| Compound | Space group | System | Functional | Remark | Result | experimental value |
|---|---|---|---|---|---|---|
| Ca₄NiO₆ | R3̄c | - | r2SCANh | - | calculated smallest direct gap 2.629 eV | - |
| Zr₃Ga₄ | Immm | -1% equibiaxial strain in (001) | r²SCAN | - | volume 18.3 Å³/atom | - |
| ordered TaTe₄I₀.₅Cl₀.₅ | C2 | - | r2SCAN+D3(BJ) | - | formation energy -0.40 eV/atom | - |
| Hf₄Ta₄MnRu₇ | P4̄3m | - | PBEsol | - | formation energy -0.49 eV/atom | - |
| WAsS5 | C2/c | - | MACE-MPA-0 (machine-learned potential) | - | shear modulus (Hill average) 13.49 GPa; Young's modulus (Hill average) 35.10 GPa; Poisson's ratio (Hill average) 0.301; longitudinal speed of sound in a polycrystal 3.285 km/s; transverse speed of sound in a polycrystal 1.753 km/s; elastic Debye temperature 206.1 K | - |
| ReSSe | Pm | - | PET-OMat-S (machine-learned potential) | doubtful: it includes the strain energy of another functional's geometry | formation energy -0.27 eV/atom | - |
| ordered Ga₀.₇₅Al₀.₂₅Se₀.₇₅S₀.₂₅ | P3m1 | pressurized to 4.5 GPa | rMGGAC | - | calculated smallest direct gap 2.856 eV | - |
| BaYAgSe₃ | Cmcm | +2% equibiaxial strain in (001) | r²SCAN | - | volume 28.0 Å³/atom | unstrained BaYAgSe3 (Cmcm): volume = 26.36 Å³/atom (diffraction) |
| ordered SnSSe₀.₂₅Te₀.₇₅ | P3m1 | - | HSE06+D3(BJ) | doubtful: it includes the strain energy of another functional's geometry | formation energy -0.32 eV/atom | - |
| La₄RuNi₃ | Pmm2 | lattice parameters set to La₄RuAu₃ values | r²SCAN | - | density of states within about 0.2 eV of the Fermi level 0.898 states/eV per atom | - |
| Ta2O5 | Pmmn | +1% uniaxial strain along [100] | PET-OMat-S+D3(BJ) (machine-learned potential) | - | volume 14.1 Å³/atom | unstrained Ta2O5 (Pmmm): volume = 12.73 Å³/atom (diffraction) |
| RhPt₅Ru₄ | P4/mmm | - | SOGGA | doubtful | density of states within about 0.2 eV of the Fermi level 1.415 states/eV per atom | - |
| Mn₂NbB₄ | Immm | - | PET-OMat-S (machine-learned potential) | - | bulk modulus 261 GPa | - |
| SnHgZn₂S₄ | I4̄2m | - | r²SCAN | - | calculated band gap 1.35 eV | - |
| AsNi2GaO6 | R3 | on the lattice of SbNi2GaO6 | r²SCAN | - | bulk modulus 124 GPa | - |
| Nd₂S₂Te | I4/mmm | - | PBEsol | - | density 6.029 g/cm³; mean distance to the nearest neighbour 2.880 Å; lattice constant a 4.393 Å; lattice constant c 13.71 Å; mean distance from the Nd site to its 4 nearest neighbours 2.694 Å | - |
| BeHg3Te3S | R3m | - | r²SCAN | - | formation energy -0.27 eV/atom | - |
| CaFeNiSi₂ | I4̄m2 | - | MACE-MPA-0 (machine-learned potential) | - | lowest optical phonon at the zone centre (negative if imaginary) 164.9 cm⁻¹ | - |
| WTi₂S₆ | P3̄1m | - | r²SCAN | - | density 4.666 g/cm³; mean distance to the nearest neighbour 2.403 Å; lattice constant a 6.011 Å; lattice constant c 5.367 Å; mean distance from the S site to its 3 nearest neighbours 2.414 Å | - |
| Nb4W2Mo3 | P-3m1 | +1% biaxial strain in the (0001) plane | PET-OMat-S (machine-learned potential) | - | energy relative to the unstrained cell 2.766 meV/atom; mean in-plane stress, positive in tension 2.641 GPa | - |
| Pb₃SeSTe | C2/c | - | B3PW91 | - | calculated band gap 1.25 eV | - |
| RhCo₂ | Fd3̄m | - | r²SCAN | - | magnetic moment 1.62 μB/atom | - |
| h-BN | P6₃/mmc | -3.6% strain applied along the [11̄00] axis | r2SCAN+rVV10 | - | mean transverse strain 0.257 % | - |
| TiMn2P2 | I4/mmm | - | optPBE-vdW | - | volume 12.8 Å³/atom | - |